Simulation summary

* Fe<sub>3</sub>CoPdNi (Cm, #8): EAM (force field) average volume per atom 12.1 Å^3/atom
* CoCu<sub>2</sub>Sn (Pmmn, #59): GGA-PBEsol average volume per atom 13.1 Å^3/atom
* YAl<sub>2</sub>BO<sub>6</sub> (R32, #155): GGA-PBEsol average volume per atom 9.4 Å^3/atom
* RuNi (R-3m, #166), +1% (0001) biaxial strain: GGA-PBEsol average volume per atom 12.2 Å^3/atom
* In<sub>3</sub>GaN<sub>4</sub> (Pm, #6): GFN1-xTB (tight binding) average volume per atom 16.1 Å^3/atom
* Al8P3As5 (Cm), Cm order with 46% unlike pairs: GFN1-xTB (tight binding) average volume per atom 21.5 Å^3/atom
* ScNbO4 (Cmmm): SevenNet-l3i5 (machine-learned potential) average volume per atom 12.3 Å^3/atom
* CoCuAl<sub>2</sub> (Fm-3m, #225): GGA-PBE average volume per atom 12.5 Å^3/atom
* Cs<sub>2</sub>PbGeI<sub>6</sub> (Fm-3m, #225): GGA-PBEsol average volume per atom 44.1 Å^3/atom
* Pb<sub>3</sub>C<sub>2</sub>Ge (P3m1, #156), +4.5% strain applied along the [0001] axis: GGA-PBE average volume per atom 24.3 Å^3/atom
* WReSe<sub>4</sub> (Cm, #8): PBE+D3(BJ) average volume per atom 19.7 Å^3/atom
* ScNbZr<sub>2</sub>H<sub>6</sub> (Amm2, #38), at p = 1.5 GPa: rVV10 average volume per atom 10.3 Å^3/atom
* ZrTaWN<sub>3</sub> (P3m1, #156): PET-OMAD-S (machine-learned potential) average volume per atom 10.7 Å^3/atom
* ZrWN<sub>2</sub> (P-6, #174), -2% (0001) biaxial strain: GGA-PBE average volume per atom 11.5 Å^3/atom
* B2 ScRu: r²SCAN average volume per atom 16.4 Å^3/atom [expt.: volume 16.43 Å³/atom (diffraction)]
* LaAuCdCu (F-43m, #216), at p = 8 GPa: SevenNet-l3i5 (machine-learned potential) average volume per atom 20.3 Å^3/atom